First-principles data

Experiment gives CoAl (Pm-3m) a bulk modulus of 162 GPa. According to r2SCAN meta-GGA, B2 cobalt monoaluminide has a bulk modulus of 181 GPa.
At the DFT (PBE) level, Ga2 Pd7 (C2/m, monoclinic) shows a bulk modulus of 161 GPa.
At the r2SCAN meta-GGA level, LiRhSi (Pnma) (no spin) shows a bulk modulus of 118 GPa.
At the r2SCAN meta-GGA level, chalcopyrite BeGeAs2 shows a bulk modulus of 77 GPa.
According to r²SCAN+rVV10, Ag1 Cu1 Te2 Tl2 (P21/m, monoclinic) has a bulk modulus of 47 GPa.
At the r2SCAN meta-GGA level, La1 O6 Sr1 V2 (Fm-3m, cubic) shows a bulk modulus of 201 GPa.
According to r2SCAN meta-GGA, YNiSi3 (Cmcm) has a bulk modulus of 128 GPa.
At the r2SCAN meta-GGA level, Au2 Nb2 W1 (I4/mmm, tetragonal) shows a bulk modulus of 213 GPa.
At the r2SCAN meta-GGA level, Bi2 Te1 Zr3 (P63/mmc, hexagonal) (spin-paired calculation) shows a bulk modulus of 85 GPa.
At the r2SCAN meta-GGA level, C2 Ta2 W5 (I4/mmm, tetragonal) shows a bulk modulus of 315 GPa.
At the r2SCAN meta-GGA level, B4 Co2 Nb1 Ta1 (Pmc21, orthorhombic) shows a bulk modulus of 305 GPa.
At the r2SCAN meta-GGA level, tetragonal PdO (P42/mmc) (no spin) shows a bulk modulus of 180 GPa.